First-principles data

ordered Hf0.4Zr0.2Ti0.4N in Cm, no. 8, under biaxial strain of -2.4% in the (010) plane
functional: PET-OMat-S (machine-learned potential)
volume: 10.7 Å³ per atom

TiCu in P-6m2, -1.6% biaxial strain in the (0001) plane
functional: MACE-MPA-0 (machine-learned potential)
volume: 14.3 Å³ per atom
expt.: unstrained TiCu (P4/mmm): volume 14.08 Å³/atom (diffraction)

Ti3Al in P63/mmc
functional: DFT-PBEsol
volume: 16.1 Å³ per atom
expt.: volume 16.72 Å³/atom (300 K, diffraction)

Cs2AuCuO2 in C2/m, no. 12
functional: MACE-MPA-0 (machine-learned potential)
volume: 29.1 Å³ per atom

ordered NiSi0.25Ge0.75 in Pm, no. 6, under biaxial strain of +1% in the (001) plane
functional: DFT-PBE
volume: 13.5 Å³ per atom

La2MnAlO6 in P4/mmm, no. 123
functional: DFT-PBEsol
volume: 11.0 Å³ per atom

Zn3S2Se in P31m, no. 157
functional: DFT-PBEsol
volume: 20.3 Å³ per atom

ordered SrHf0.5Zr0.5O3 in I4/m, no. 87
functional: DFT-PBEsol
volume: 13.6 Å³ per atom